Computed values

Task: estimate the r²SCAN+rVV10 result for F6VZn (No. 149).
Answer: spin polarization near E_F 100 % and maximum spin magnetic moment on a single atom 0.874 μ_B

Q: What does r²SCAN give for VF3 (Pm-3m)?
A: The spin polarization near E_F is 100 % and the maximum spin magnetic moment on a single atom is 1.660 μ_B.

Task: estimate the GGA-PBEsol result for Au2CrO2 (No. 164) (-0.5% isotropic strain within the (0001) plane).
Answer: spin polarization near E_F 84.91 %, maximum spin magnetic moment on a single atom 2.263 μ_B, E_strained − E_unstrained 0.632 meV/atom and average in-plane normal stress (+ tensile, − compressive) -1.487 GPa

Task: estimate the DFT-LDA result for CoNi7 (Fm-3m).
Answer: spin polarization near E_F -79.00 % and maximum spin magnetic moment on a single atom 1.558 μ_B

Task: estimate the r²SCAN+rVV10 result for Re3Se4Te2 (P-3m1) (remark: doubtful).
Answer: spin polarization near E_F 48.82 %

Q: What does GGA-PBEsol give for CoCu2NPd (No. 123) (-4.5% biaxial (001) strain at constant perpendicular cell length)?
A: The spin polarization near E_F is -52.66 %, the maximum spin magnetic moment on a single atom is 1.118 μ_B and the average in-plane normal stress (+ tensile, − compressive) is -26.33 GPa.

Q: What does HISS give for AgInMnZn (No. 99)?
A: The spin polarization near E_F is -5.24 % and the maximum spin magnetic moment on a single atom is 4.444 μ_B.

Task: estimate the r²SCAN result for CaCrF6 (No. 166).
Answer: spin polarization near E_F 100 % and maximum spin magnetic moment on a single atom 1.793 μ_B

Task: estimate the HSE result for CoIn4 (No. 68) (keeping the CoSn4 lattice) (remark: doubtful).
Answer: spin polarization near E_F -2.26 % and maximum spin magnetic moment on a single atom 1.940 μ_B

Q: What does r²SCAN give for CoPt8 (No. 139) (at 5 gigapascals)?
A: The spin polarization near E_F is -17.49 % and the maximum spin magnetic moment on a single atom is 2.325 μ_B.

Q: What does r²SCAN give for IrO8Pt2Ru (No. 71)?
A: The spin polarization near E_F is -10.93 %.

Task: estimate the r²SCAN result for Mo2Co3Cu (P-6m2).
Answer: spin polarization near E_F -24.76 % and maximum spin magnetic moment on a single atom 1.637 μ_B

Task: estimate the MS1 result for Ge2Mn2Pr (No. 139).
Answer: spin polarization near E_F 21.60 % and maximum spin magnetic moment on a single atom 2.350 μ_B
As measured, it has an ordered moment of 2.8 μB (for Mn, 2 K, neutron diffraction).

Q: What does r²SCAN+rVV10 give for CaCo2O6 (P-31m) (+2.25% uniaxial strain along [11-20])?
A: The spin polarization near E_F is -100 % and the maximum spin magnetic moment on a single atom is 1.099 μ_B.

Q: What does r²SCAN give for F6Tl2V (No. 225) (ε_[111] = -0.8%, uniaxial)?
A: The spin polarization near E_F is 100 % and the tension-positive uniaxial stress is -0.183 GPa.

Q: What does MS-PBEl give for O3S3Ti4 (No. 5)?
A: The spin polarization near E_F is -12.61 % and the maximum spin magnetic moment on a single atom is 0.434 μ_B.

Task: estimate the HSEsol result for FeGaSi (No. 216) (keeping the FeGaGe lattice).
Answer: spin polarization near E_F -17.31 % and maximum spin magnetic moment on a single atom 2.182 μ_B

Task: estimate the TASK result for WCu5 (R32) (on the lattice of WPt5).
Answer: spin polarization near E_F 16.32 % and maximum spin magnetic moment on a single atom 2.158 μ_B

Task: estimate the GGA-PBEsol result for Mn2CrSn (F-43m).
Answer: spin polarization near E_F -38.74 %

Q: What does HISS give for FeIr7 (No. 225) (at 10 gigapascals) (remark: not the ground state)?
A: The spin polarization near E_F is 2.60 % and the maximum spin magnetic moment on a single atom is 3.773 μ_B.

Task: estimate the WC result for Mn2CoSn (F-43m) (+2% biaxial strain in the (111) plane) (remark: doubtful: the run may have ended in a false, metastable or unconverged electronic or spin state).
Answer: spin polarization near E_F -56.86 % and maximum spin magnetic moment on a single atom 3.291 μ_B

Task: estimate the DFT-LDA result for Ga2In6Mn (No. 189) (remark: doubtful).
Answer: spin polarization near E_F -44.19 %

Task: estimate the LDA+U result for EuSrSb2As2 (Pm) (remark: doubtful).
Answer: spin polarization near E_F 7.64 %

Task: estimate the r²SCAN result for Cu3GaTi2 (No. 123).
Answer: spin polarization near E_F 23.14 % and maximum spin magnetic moment on a single atom 0.616 μ_B

Task: estimate the r²SCAN+rVV10 result for MoNi (No. 123) (keeping the MoIr lattice).
Answer: spin polarization near E_F 28.12 % and maximum spin magnetic moment on a single atom 0.612 μ_B

Q: What does HSE give for Ba2O6RuZn (No. 225) (ε = +2% along [111], all other strain components zero) (remark: not the ground state)?
A: The spin polarization near E_F is 100 %.

Task: estimate the HSEsol result for AsCo4Eu2P3 (No. 38).
Answer: spin polarization near E_F 18.27 % and maximum spin magnetic moment on a single atom 6.866 μ_B

Q: What does GGA-PBEsol give for Nb3Ru6MnFe2 (Immm)?
A: The spin polarization near E_F is 1.40 %, the Hill shear modulus is 98.21 GPa, the VRH-averaged elastic modulus E is 259.6 GPa, the maximum zone-centre vibrational frequency of the computational cell is 254.7 cm^-1, the maximum spin magnetic moment on a single atom is 3.455 μ_B and the ΔE_mix vs. Fm-3m NbRu2Fe and Fm-3m NbRu2Mn is 1.396 meV/atom.

Task: estimate the r²SCAN result for Au5Mo (No. 65) (remark: not the ground state).
Answer: spin polarization near E_F 8.37 % and maximum spin magnetic moment on a single atom 2.566 μ_B

Task: estimate the WC result for AlAu2Ce (No. 225) (keeping the CeAu2In lattice).
Answer: spin polarization near E_F 48.88 % and maximum spin magnetic moment on a single atom 0.519 μ_B

Task: estimate the r²SCAN result for CrFe5Ir2N2 (No. 139) (remark: doubtful).
Answer: spin polarization near E_F -53.63 % and maximum spin magnetic moment on a single atom 2.794 μ_B

Task: estimate the r²SCAN+D3(BJ) result for TaV2S5Se (P3m1).
Answer: spin polarization near E_F -30.27 % and maximum spin magnetic moment on a single atom 1.031 μ_B